{"formula": "trigonal CdBeSSe", "sg": "P3m1, no. 156", "xc": "PBE", "remark": "without LO-TO splitting", "highest optical phonon frequency at Γ [cm-1]": 505}
{"formula": "orthorhombic NbMo₃", "sg": "Cmmm, no. 65", "xc": "r2SCAN", "remark": "without LO-TO splitting", "highest optical phonon frequency at Γ [cm-1]": 259}
{"formula": "fergusonite LaNbO₄", "sg": "C2/c, no. 15", "case": "at 4 GPa", "xc": "PET-OMAD-S (machine-learned potential)", "remark": "without LO-TO splitting", "highest optical phonon frequency at Γ [cm-1]": 769, "measured": "LaNbO4 (C2/c): highest zone-centre phonon = 803 cm⁻¹ (at room temperature, by Raman spectroscopy, on a polycrystal)"}
{"formula": "wurtzite SiC", "case": "-2.25% biaxial strain parallel to (101̄0)", "xc": "PET-OMat-S+D3(BJ) (machine-learned potential)", "remark": "without LO-TO splitting", "highest optical phonon frequency at Γ [cm-1]": 879, "measured": "unstrained SiC (3C (zinc blende), F-43m): highest zone-centre phonon = 797.5 cm⁻¹ (292 K, FTIR reflectance)"}
{"formula": "MgCaO2", "sg": "R-3m", "xc": "PET-OMAD-S (machine-learned potential)", "remark": "without LO-TO splitting", "highest optical phonon frequency at Γ [cm-1]": 512}
{"formula": "fluorite-type PtAl₂", "xc": "AM05", "remark": "without LO-TO splitting", "highest optical phonon frequency at Γ [cm-1]": 305}
{"formula": "rhombohedral PbSnSe₂", "sg": "R3̄m, no. 166", "xc": "PET-OMAD-S (machine-learned potential)", "remark": "without LO-TO splitting", "highest optical phonon frequency at Γ [cm-1]": 137}
{"formula": "tetragonal NbP", "sg": "I4₁md, no. 109", "case": "at 6 GPa", "xc": "PBEsol", "remark": "without LO-TO splitting", "highest optical phonon frequency at Γ [cm-1]": 404, "measured": "NbP (I41md) at ambient pressure: highest zone-centre phonon = 391 cm⁻¹ (single crystal, Raman at room temperature)"}
{"formula": "normal spinel MgAl₂O₄", "case": "-1.5% biaxial strain parallel to (001)", "xc": "PBEsol", "remark": "without LO-TO splitting", "highest optical phonon frequency at Γ [cm-1]": 757, "measured": "unstrained MgAl2O4 (cubic spinel, Fd-3m): highest zone-centre phonon = 768 cm⁻¹ (single crystal, confocal Raman)"}
{"formula": "rutile GeO₂", "sg": "P4₂/mnm, no. 136", "xc": "PBE", "remark": "without LO-TO splitting", "highest optical phonon frequency at Γ [cm-1]": 779, "measured": "highest zone-centre phonon = 870 cm⁻¹ (rutile, single crystal, B2g, Raman)"}
{"formula": "rock-salt CaSe", "sg": "Fm-3m", "case": "at 6 GPa", "xc": "PBE", "remark": "without LO-TO splitting", "highest optical phonon frequency at Γ [cm-1]": 212, "measured": "CaSe (Fm-3m) at ambient pressure: highest zone-centre phonon = 168 cm⁻¹ (single crystal, infrared reflection)"}
{"formula": "hexagonal Nb₂BAs", "sg": "P6₃/mmc, no. 194", "xc": "PBEsol", "remark": "without LO-TO splitting", "highest optical phonon frequency at Γ [cm-1]": 623}
{"formula": "trigonal MgCdHgS₃", "sg": "P3m1, no. 156", "xc": "PBEsol", "remark": "without LO-TO splitting", "highest optical phonon frequency at Γ [cm-1]": 346}
{"formula": "rock salt KBr", "case": "at 6 GPa", "xc": "PBEsol", "remark": "without LO-TO splitting", "highest optical phonon frequency at Γ [cm-1]": 179, "measured": "KBr (Fm-3m): highest zone-centre phonon = 115 cm⁻¹ (film, far-infrared transmission)"}
{"formula": "calcite CaCO₃", "sg": "R3̄c, no. 167", "case": "under uniaxial strain of +1.5% in the [0001] direction", "xc": "PBEsol", "remark": "without LO-TO splitting", "highest optical phonon frequency at Γ [cm-1]": 1429, "measured": "CaCO3 (calcite, R-3c): highest zone-centre phonon = 1440 cm⁻¹ (powder, film, micro-Raman)"}
{"formula": "trigonal CaMg₂Bi₂", "sg": "P3̄m1, no. 164", "case": "at 2 GPa", "xc": "PET-OMAD-S (machine-learned potential)", "remark": "without LO-TO splitting", "highest optical phonon frequency at Γ [cm-1]": 243}
{"formula": "2H-AlN", "case": "at 8 GPa", "xc": "revTPSS", "remark": "without LO-TO splitting", "highest optical phonon frequency at Γ [cm-1]": 746, "measured": "AlN (F-43m): highest zone-centre phonon = 646 cm⁻¹ (film, infrared spectroscopic ellipsometry)"}
{"formula": "hexagonal KSnP", "sg": "P6₃mc, no. 186", "xc": "LDA", "remark": "without LO-TO splitting", "highest optical phonon frequency at Γ [cm-1]": 316}
{"formula": "InBNP", "sg": "P3m1", "xc": "PET-OMAD-S (machine-learned potential)", "remark": "without LO-TO splitting", "highest optical phonon frequency at Γ [cm-1]": 898}
{"formula": "trigonal ordered Hf₀.₅Zr₁.₅AlC", "sg": "P3m1, no. 156", "xc": "r2SCAN", "remark": "without LO-TO splitting", "highest optical phonon frequency at Γ [cm-1]": 577}
{"formula": "orthorhombic Mo₃Al", "sg": "Immm, no. 71", "xc": "PBEsol", "remark": "without LO-TO splitting", "highest optical phonon frequency at Γ [cm-1]": 374}
{"formula": "cubic ScAg₂Ga", "sg": "Fm3̄m, no. 225", "xc": "LDA", "remark": "without LO-TO splitting", "highest optical phonon frequency at Γ [cm-1]": 226}
{"formula": "cubic ZrC", "sg": "Fm3̄m, no. 225", "case": "at the lattice parameters of TaC", "xc": "PBEsol", "remark": "without LO-TO splitting", "highest optical phonon frequency at Γ [cm-1]": 575}
{"formula": "tetragonal Sc₂AlC₂", "sg": "I4/mmm, no. 139", "xc": "PBEsol", "remark": "without LO-TO splitting", "highest optical phonon frequency at Γ [cm-1]": 712}